DFT results

formula	space group	case	method	remark	result	expt.
C₂₆H₁₈Se₂	P1̄, #2	at 1 GPa	HSE06+D3(BJ)	doubtful	hole eff. mass (directional harmonic avg.) 3.062 mₑ	-
chalcopyrite magnesium silicon phosphide	-	+0.5% uniaxial strain along [100]	DD-PBE0	-	calculated band gap Eg 1.89 eV	unstrained MgSiP2 (chalcopyrite, I-42d): band gap 2.34 eV (UV-vis-NIR transmittance)
VGe	P2₁3, #198	-	PBEsol	-	Poisson's ratio νH in the Hill approximation 0.286; polycrystalline longitudinal sound velocity 6.237 km/s; vt (polycrystal) 3.415 km/s; elastic Debye temperature θD 470.9 K	-
TaRh	Cmmm, #65	-	PBEsol	without LO-TO splitting	highest optical phonon frequency at Γ 216 cm-1	-
Ti₅Pd	P4/mmm, #123	+0.8% uniaxial strain along [001]	r²SCAN	-	mean ε_trans -0.310 %	-
rocksalt tin selenide	-	started as rocksalt	r²SCAN+rVV10	-	atomic volume 26.7 Å3/atom	volume 27.27 Å³/atom (diffraction)
InMoIr₂	P4/mmm, #123	-	PBEsol	-	E_f -0.21 eV atom⁻¹	-
Sc₂C₃N₆	R3̄c, #167	-	r²SCAN	-	atomic volume 13.5 Å3/atom	-
Cd2HgSe2Te	Cm	-	r²SCAN	-	E_f -0.52 eV atom⁻¹	-
HfCr₄Al₃	P4/mmm, #123	-	PBEsol	-	polycrystalline longitudinal sound velocity 6.104 km/s; vt (polycrystal) 3.598 km/s; elastic Debye temperature θD 488.3 K	-
BaTa₃O₈	C2/m, #12	on the lattice of BaV3O8	r²SCAN	-	calculated band gap Eg 0.00 eV	-
Cs2AgBiBr6	Fm-3m	-	PBEsol	-	hole eff. mass (directional harmonic avg.) 0.347 mₑ	-
Zr₄NiGaN₂	P6̄m2, #187	-	PBEsol	-	E_f -1.15 eV atom⁻¹	-
Ni₃Te₄	R3̄m, #166	on the lattice of Ni3Se4	LDA	-	density of states within about 0.2 eV of the Fermi energy 0.472 states/eV per atom	-
VWO₄	Pmn2₁, #31	-	r²SCAN	-	density of states within about 0.4 eV of the Fermi energy 0.363 states/eV per atom; spin polarization near the Fermi level 43.72 %; largest single-site spin moment (m_max) 1.464 Bohr magnetons	-
Cu₆BiSbSe₈	Amm2, #38	-	r²SCAN-L	-	calculated band gap Eg 0.00 eV	-